Calculated properties

monoclinic ordered Sn0.125Ge0.875P2 (Pm, monoclinic) was studied in r²SCAN, where its volume equals 23.0 Å³ per atom.

Within r²SCAN, monoclinic Ag2PdMo (P2_1/m, monoclinic) is found to have a volumetric mass density of 10.65 g/cc, a signed distance to the hull of all other phases (positive above) of 32 meV per atom, an E_coh of 3.90 eV per atom and an electronic DOS g(E_F) of 0.35 per eV per atom.

Within r²SCAN+rVV10, triclinic Ru2SO6 (P-1, triclinic) is found to have a formation enthalpy of -1.16 eV per atom.

monoclinic GaZnCuS3 (P2_1, monoclinic) was studied in r²SCAN (remark: the crystal is unstable), where its −ΔE_rxn for O2 uptake equals 4.17 eV per molecule.

Within r²SCAN+rVV10, Mn2Sc2S5 (C2221) is found to have a net magnetic moment μ of 0.00 μ_B/atom.

rhombohedral MnTiO3 (manganese metatitanate) (R3c, rhombohedral) was studied in r²SCAN, where its incompressibility equals 173 GPa. In the lab, it shows a bulk modulus of 179 GPa (powder, 300 K, X-ray diffraction in a diamond anvil cell).

tetragonal HgLiO (I4/mmm, tetragonal) was studied in HSE, where its calculated minimum vertical gap between the valence and conduction bands equals 2.54 eV.

monoclinic Fe3CrAs3 (C2/m, monoclinic) was studied in r²SCAN+rVV10, where its net magnetic moment μ equals 1.60 μ_B/atom.

orthorhombic TiZr2N4 (Pnma, orthorhombic) was studied in r²SCAN, where its calculated minimum vertical gap between the valence and conduction bands equals 0.11 eV.

triclinic AlSrO2F (P1, triclinic) was studied in r²SCAN, where its volume equals 14.5 Å³ per atom.

Within r²SCAN, trigonal RhCo2Li (P3m1, trigonal) (remark: the magnetic order is undecided) is found to have a maximum local moment m_max of 2.09 μB, a magnetic polarization J of 0.92 T, a magnitude of the spin polarization at the Fermi level of 35 % and a FM stabilisation energy against the most favourable competing order of 0.0 meV per magnetic atom.

rhombohedral CPN3 (R-3c, rhombohedral) was studied in r²SCAN+rVV10, where its volume equals 6.9 Å³ per atom.